Simulation summary

PET-OMAD-S+D3(BJ) (machine-learned potential) gives In3GaSc2N6 (C2/m) a volume per atom of 11.3 A^3/atom.

GGA-PBEsol predicts that MgGeO3 (magnesium metagermanate) (C2/m) has a volume per atom of 10.9 A^3/atom. In the lab, MgGeO3 (C2/c) shows a volume of 10.88 Å³/atom (293 K, diffraction).

PET-MAD-S 1.6 (machine-learned potential) gives Mg3P2 (trimagnesium diphosphide) (Pn-3m) a volume per atom of 21.5 A^3/atom. Experiment gives Mg3P2 (Pn-3m) a volume of 20.75 Å³/atom (diffraction).

GGA-PBE predicts that O substituting for B (site 6 of 8) in W3MoB8 (P3m1) (12.5% O) (remark: doubtful) has a unit cell dimension c of 15.84 Å and a relative change in mean atomic volume of 13.08 %.

GGA-PBE gives the (100) surface of YSc2InN4 (I-4m2) (6.9 Å film) a valence band maximum below the vacuum level of 3.72 eV.

GGA-PBEsol predicts that Na3VO4 (trisodium orthovanadate) (I-42m) has a heat of formation of -2.17 eV atom⁻¹. When Na3VO4 (phase not stated) is measured, the formation enthalpy is -1756 kJ/mol (hexagonal).

GGA-PBE predicts that AlGaPSb (R3m) (remark: doubtful: the gap is so narrow that the bands may be inverted) has an effective mass of electrons of 0.14 m_0.

r2SCAN+rVV10 predicts that a (001)-oriented PbMg surface (C2/m) (film thickness 16.1 Å) has a density of electronic states g(E) within roughly 0.2 eV on either side of the Fermi level of 0.366 states/eV per atom.

r2SCAN+D3(BJ) predicts that Nb3TaPN3 (Pm) (remark: doubtful: the average over energy may be far from the value at the Fermi level itself, and can even change the other way) has a density of electronic states g(E) within roughly 0.4 eV on either side of the Fermi level of 0.125 states/eV per atom.

GGA-PBE predicts that Sb incorporated on the Sn sublattice (next to 1 Ge and 3 Si) in Sn4GeSi3 (Pm) (12.5% Sb doping) has a cell length a of 7.561 Å, a b of 4.308 Å, a unit cell dimension c of 7.478 Å, an average nearest-neighbor distance at the 4-coordinate dopant site of 2.754 Å and a relative change in mean atomic volume of 1.049 %.

GGA-PBEsol predicts that BN (boron nitride) (P-6m2) has a calculated VBM–CBM gap of 4.22 eV. As measured, it has an optical gap of 6.04 eV (deep-UV cryogenic micro-photoluminescence of the exciton).

PET-OMat-S (machine-learned potential) predicts that a (110)-oriented RuOsB4 surface (Pmm2) (film thickness 9.7 Å) has a γ_surf of 1.76 J/m2.

GGA-PBE predicts that a (11-20)-oriented KNaCl2 surface (R-3m) (film thickness 10.6 Å) has a valence band maximum below the vacuum level of 5.94 eV.

GGA-PBE predicts that the (11-20) surface of wurtzite BeO (P63mc) (8.1 Å film) has a calculated VBM–CBM gap of 6.72 eV. Experimentally, bulk BeO (P63mc) has a band gap of 10.6 eV.

HSE06@PBE gives AlBPN (P3m1) a calculated VBM–CBM gap of 2.12 eV.

r2SCAN meta-GGA predicts that Si2GeSn (R3m) (remark: doubtful: it includes the strain energy of another functional's geometry) has a heat of formation of 0.12 eV atom⁻¹.